Calculated properties

With r²SCAN+D3(BJ), we obtain for a 2D form of SnSSe in Cm (layer count 1) a computed VBM–CBM gap of 1.24 eV. In the lab, SnSSe (alloy, P-3m1) shows a band gap of 1.59 eV (nanostructure, diffuse reflectance).
With DFT (PBE), we obtain for the (010) face of PdTiSi2 in P2_1/m (7.0 Å thick film) a computed VBM–CBM gap of 0.00 eV.
Calculations on ferroelectric LiNbO3 in R3c with PBE0@PBE yield a computed VBM–CBM gap of 6.14 eV. When LiNbO3 (R3c) is measured, the band gap is 4.0 eV (trigonal).
With HSEsol, we obtain for the (010) face of Ti2CaO5 in Pmmn (17.6 Å thick film) a computed VBM–CBM gap of 4.45 eV.
With DFT (PBE), we obtain for the (101) surface of NbNiSi in P42/mmc (6.6 Å film) a computed VBM–CBM gap of 0.00 eV.
Calculations on SnZnAs2 in P3m1 with HSEsol yield a computed VBM–CBM gap of 0.00 eV. Experiment gives SnZnAs2 (sphalerite) a band gap of 0.7 eV (298 K, high-temperature form, approximate).
Calculations on K6Cl5Br in P2/m with DFT (PBE) yield a computed VBM–CBM gap of 4.72 eV.
Calculations on InSc2N3 in Immm with DFT (PBEsol) yield a computed VBM–CBM gap of 1.08 eV.
With WC, we obtain for SnZrBa2O6 in Fm-3m a computed VBM–CBM gap of 4.10 eV. In the lab, BaZr0.5Sn0.5O3 (alloy, Pm-3m) shows a band gap of 4.2 eV (UV-vis diffuse reflectance at room temperature).
With r²SCAN+rVV10, we obtain for a sheet of In2SeS in R3m (4 layers) a computed VBM–CBM gap of 1.11 eV.
With HSE06@PBE, we obtain for the (11-20) face of ZnHgS2 in P3m1 (3.9 Å thick film) a computed VBM–CBM gap of 3.24 eV.
Calculations on the (100) face of AgYTe2 in P-42_1m (6.9 Å thick film) with DFT (PBEsol) yield a computed VBM–CBM gap of 1.32 eV.
With revPBE, we obtain for AlInN2 in P3m1 a computed VBM–CBM gap of 0.37 eV. In the lab, Al0.5In0.5N (alloy, wurtzite, P63mc) shows an optical gap of 2.56 eV (film, sputtered on sapphire, degenerate n-type 10^20-10^21 cm-3, Burstein-Moss shifted).
With HSE06 hybrid DFT, we obtain for the (100) face of SnMg2SiN4 in I-4 (11.8 Å thick film) a computed VBM–CBM gap of 0.72 eV.
Calculations on cubic Ag2O with HSEsol yield a computed VBM–CBM gap of 1.18 eV. Experiment gives it a band gap of 1.4 eV.
With r2SCAN meta-GGA, we obtain for TiTaC2 in P4/mmm a computed VBM–CBM gap of 0.00 eV.
Calculations on the (110) surface of orthorhombic tridymite (SiO2) in C2221 (13.2 Å film) with DFT (PBE) yield a computed VBM–CBM gap of 1.60 eV. Measurements on bulk SiO2 (phase not stated) find a band gap of 8.6 eV (bulk).
With DFT (PBE), we obtain for the (010) face of GaIn4Sb5 in Cm (4.6 Å thick film) a computed VBM–CBM gap of 1.00 eV. Measurements on bulk Ga0.2In0.8Sb (alloy, F-43m) find a band gap of 0.23 eV (polycrystal, 300 K, electrical and optical).
Calculations on the (100) face of B3Al2As5 in C2 (16.5 Å thick film) with DFT (PBE) yield a computed VBM–CBM gap of 0.95 eV.
With PBE+D3(BJ), we obtain for the (010) face of MgSiSb2 in Pna2_1 (13.5 Å thick film) a computed VBM–CBM gap of 0.80 eV.
With DFT-LDA, we obtain for the (11-20) face of RhGe in P6_3mc (7.4 Å thick film) a computed VBM–CBM gap of 0.00 eV. When bulk RhGe (P213) is measured, the band gap is 0 eV (metallic, no gap).
With DFT (PBE), we obtain for the (010) surface of Sn2Ge4Se3Te3 in Cm (18.8 Å film) a computed VBM–CBM gap of 0.33 eV.
Calculations on KNaPbPN in Pmm2 with WC yield a computed VBM–CBM gap of 0.00 eV.
With DFT (PBE), we obtain for the (11-20) face of Cd2AsCl in P3m1 (6.8 Å thick film) a computed VBM–CBM gap of 1.04 eV.